Computed values

compound; symmetry; case; measured; method; remark; result
WMoN₂; P6₃/mmc; Sn on the Mo site, dopant: Sn, 12.5%; -; GGA-PBE; -; near-Fermi-level density of states (DOS, window half-width ≈ 0.4 eV) 0.424 states/eV per atom
SrRuO₃; Imma; -; SrRuO3 (Pnma): ordered moment = 1.4 μB (for Ru, at a low temperature, by neutron diffraction, on a powder); r2SCAN+D3(BJ)-ATM; -; "near-Fermi-level density of states (DOS, window half-width ≈ 0.4 eV) 0.287 states/eV per atom; spin polarisation near the Fermi level -87.08 %; largest atomic spin magnetic moment 1.125 Bohr magnetons"
TaNbP₂; Pmm2; S on the P site (next to 2 Nb and 4 Ta), dopant: S, 25%; -; r²SCAN; doubtful: the average over energy may be far from the value at the Fermi level itself, and can even change the other way; near-Fermi-level density of states (DOS, window half-width ≈ 0.4 eV) 0.288 states/eV per atom
Li₂InGa₂As; P3m1; Ge on the Ga site (next to 1 As, 3 In and 3 Li), on 1 of 12 sublattice sites; -; GGA-PBEsol; -; near-Fermi-level density of states (DOS, window half-width ≈ 0.4 eV) 0.277 states/eV per atom
Ga-I; -; at a (100) biaxial strain of +2.4%; -; r²SCAN; -; near-Fermi-level density of states (DOS, window half-width ≈ 0.4 eV) 0.220 states/eV per atom
MnFeNi₂; P4/mmm; Cu on the Ni site, dopant: Cu, 6.25%; -; DFT-LDA; -; "near-Fermi-level density of states (DOS, window half-width ≈ 0.4 eV) 1.090 states/eV per atom; spin polarisation near the Fermi level -22.44 %; net magnetic moment of the simulation cell (spin only) 57.34 Bohr magnetons; largest atomic spin magnetic moment 3.133 Bohr magnetons"
Ti₂CN; R3̄m; W on the Ti site (next to 6 N), dopant: W, 25%; -; WC; -; near-Fermi-level density of states (DOS, window half-width ≈ 0.4 eV) 0.341 states/eV per atom
HfAlN; Pmn2₁; C on the N site, dopant: C, 12.5%; -; GGA-PBE; -; near-Fermi-level density of states (DOS, window half-width ≈ 0.4 eV) 0.200 states/eV per atom
In₂Ga₃Sb₅; Cm; neutral vacancy on the Sb sublattice (site 1 of 5), simulation box of 30 atoms; -; WC; -; near-Fermi-level density of states (DOS, window half-width ≈ 0.4 eV) 0.183 states/eV per atom
PtNiSi₂; Pmc2₁; Co on the Ni site, on 1 of 8 sublattice sites; -; r²SCAN; -; near-Fermi-level density of states (DOS, window half-width ≈ 0.4 eV) 0.245 states/eV per atom
FeSi-type ZrSb; -; (001) surface, 5.6-Å-thick slab; -; GGA-PBEsol; -; near-Fermi-level density of states (DOS, window half-width ≈ 0.4 eV) 0.553 states/eV per atom
TiV₂NbO₈; Pmmm; -; -; GGA-PBEsol; -; "near-Fermi-level density of states (DOS, window half-width ≈ 0.4 eV) 0.458 states/eV per atom; spin polarisation near the Fermi level 82.27 %; largest atomic spin magnetic moment 1.105 Bohr magnetons"
SnSi₂Ge₃; P3m1; neutral Sn self-interstitial, simulation box of 24 atoms; -; RPBE; -; near-Fermi-level density of states (DOS, window half-width ≈ 0.4 eV) 0.271 states/eV per atom
rock-salt YBi; Fm-3m; neutral H interstitial, 32-atom cell; -; r2SCAN+SOC; -; near-Fermi-level density of states (DOS, window half-width ≈ 0.4 eV) 0.166 states/eV per atom
hcp Co; P6₃/mmc; -; ordered moment = 1.72 μB (for Co, 0 K, neutron diffraction); optB88-vdW; -; "near-Fermi-level density of states (DOS, window half-width ≈ 0.4 eV) 1.022 states/eV per atom; spin polarisation near the Fermi level -38.89 %; largest atomic spin magnetic moment 1.546 Bohr magnetons"
B2 NiGa; -; Pb on the Ga site, on 1 of 16 sublattice sites; -; GGA-PBE; -; near-Fermi-level density of states (DOS, window half-width ≈ 0.4 eV) 0.483 states/eV per atom
Ga₄Sb₃P; P4̄3m; Te on the Sb site, dopant: Te, 8.33%; -; GGA-PBE; doubtful; near-Fermi-level density of states (DOS, window half-width ≈ 0.4 eV) 0.128 states/eV per atom
FeS; -; sheet; -; DFT-LDA; -; near-Fermi-level density of states (DOS, window half-width ≈ 0.4 eV) 0.541 states/eV per atom
PtNiSi; P3m1; neutral Si vacancy (next to 3 Ni and 4 Pt), 24-atom cell; -; r2SCAN+rVV10; -; near-Fermi-level density of states (DOS, window half-width ≈ 0.4 eV) 0.418 states/eV per atom
rock-salt LuSe; Fm-3m; Zr substituting for Lu, 1 in 16; -; GGA-PBE; -; near-Fermi-level density of states (DOS, window half-width ≈ 0.4 eV) 0.519 states/eV per atom
SrAg₅; P6/mmm; -; -; GGA-PBEsol; -; near-Fermi-level density of states (DOS, window half-width ≈ 0.4 eV) 0.396 states/eV per atom
CoNi3Ge2Si2; Pm; Ga substituting for Ge (6-fold site), 25% Ga; -; r2SCAN+rVV10; -; near-Fermi-level density of states (DOS, window half-width ≈ 0.4 eV) 0.292 states/eV per atom
Zr4CN3; Cmmm; -; -; WC; -; near-Fermi-level density of states (DOS, window half-width ≈ 0.4 eV) 0.295 states/eV per atom
CdI2-type FeI₂; -; Ag on the Fe site, dopant: Ag, 25%; -; rev-vdW-DF2; -; "near-Fermi-level density of states (DOS, window half-width ≈ 0.4 eV) 1.042 states/eV per atom; spin polarisation near the Fermi level -55.60 %; net magnetic moment of the simulation cell (spin only) 12.85 Bohr magnetons; largest atomic spin magnetic moment 3.436 Bohr magnetons"
InGaPSb; R3m; neutral interstitial H atom, simulation box of 28 atoms; -; revPBE; -; near-Fermi-level density of states (DOS, window half-width ≈ 0.4 eV) 0.180 states/eV per atom
Li₃Ag; Fm3̄m; neutral vacancy on the Li sublattice (next to 8 Li), simulation box of 32 atoms; -; LAK; -; near-Fermi-level density of states (DOS, window half-width ≈ 0.4 eV) 0.331 states/eV per atom
CoWP; Pnma; -; -; revPBE; -; near-Fermi-level density of states (DOS, window half-width ≈ 0.4 eV) 0.617 states/eV per atom
Hf3Se5Te; P3m1; neutral Hf vacancy (site 1 of 3), 36-atom cell; -; GGA-PBE; -; near-Fermi-level density of states (DOS, window half-width ≈ 0.4 eV) 0.203 states/eV per atom
rutile CrO2; P42/mnm; neutral O interstitial, 24-atom cell; -; GGA-PBEsol; -; "near-Fermi-level density of states (DOS, window half-width ≈ 0.4 eV) 0.334 states/eV per atom; spin polarisation near the Fermi level 95.82 %; net magnetic moment of the simulation cell (spin only) 16 Bohr magnetons; largest atomic spin magnetic moment 1.751 Bohr magnetons"
CSi₂; P3̄m1; As on the C site, on 1 of 8 sublattice sites; -; SCAN; -; near-Fermi-level density of states (DOS, window half-width ≈ 0.4 eV) 0.202 states/eV per atom
HfZr₄; P6̄m2; neutral vacancy on the Hf sublattice, simulation box of 40 atoms; -; r²SCAN; -; near-Fermi-level density of states (DOS, window half-width ≈ 0.4 eV) 0.984 states/eV per atom
TaNb₂N₃; P6̄m2; -; -; DFT-LDA; -; near-Fermi-level density of states (DOS, window half-width ≈ 0.4 eV) 0.114 states/eV per atom